DFT results

DFT (LDA) predicts that CaSrCl$_{4}$ [#123] (superlattice, 1/1 stacking) (remark: doubtful) has an electron effective mass of 0.68 m_0.
HISS predicts that ZrCo2Sn [I4/mmm] has a theoretical VBM–CBM gap of 0.0 eV.
N12 predicts that FrCs3I4 [Cmmm] (on the lattice of FrCs3Br4) has a theoretical lowest direct bandgap of 4.136 eV.
optB88-vdW predicts that Ti4SnS5Se5 [P3m1] has a DOS near E$_{F}$ (about ±0.4 eV) of 0.344 states/eV per atom.
DFT-PBEsol predicts that rock-salt CdS [#225] (+3% axial strain in the [001] direction) (remark: without LO-TO splitting) has a highest phonon wavenumber at q = 0 (without LO–TO splitting) of 161 cm^-1. Measurements on CdS (F-43m) find a highest zone-centre phonon of 246 cm⁻¹ (film, 4.1 nm, 100 K, in situ resonant Raman).
DFT (LDA) gives Pb$_{2}$Cd$_{2}$P$_{3}$Sb [#5] a DOS near E$_{F}$ (about ±0.2 eV) of 0.025 states/eV per atom.
rVV10 gives Hg$_{2}$Te$_{2}$Se$_{3}$S [#8] (biaxially strained by -1.5% in the (001) plane) (remark: without LO-TO splitting) a highest phonon wavenumber at q = 0 (without LO–TO splitting) of 270 cm^-1.
DFT-PBEsol predicts that zinc-blende SiGe (biaxially strained by +2.4% in the (110) plane) has a lowest q = 0 optical phonon frequency ν$_{opt}$ (minus sign if imaginary) of 384.0 cm^-1, a mean κ$_{lat}$ (T = 300 K) of 95.17 W/m·K and a mean phonon thermal conductivity κ$_{ph}$ at 300 K, excluding phonon-isotope scattering of 134.2 W/m·K.
DFT (LDA) gives Ga$_{5}$In$_{3}$Sb$_{8}$ [#156] (remark: doubtful: it includes the strain energy of another functional's geometry) a formation energy per atom of -0.1 eV per atom.
DFT-PBEsol predicts that Cu2CdSnSeS3 [Cm] has a transverse sound velocity v$_{t}$ of the polycrystalline aggregate of 2.172 km/s and a Debye temperature Θ$_{D}$ from the average sound velocity of 261.5 K.
DFT-PBEsol gives Hg4TeSe3 [P-43m] a formation energy per atom of -0.2 eV per atom.
DFT-r2SCAN gives Al$_{2}$RhRu$_{3}$Ti$_{2}$ [#119] an electron-phonon resistivity at 300 K of 18 uOhm cm.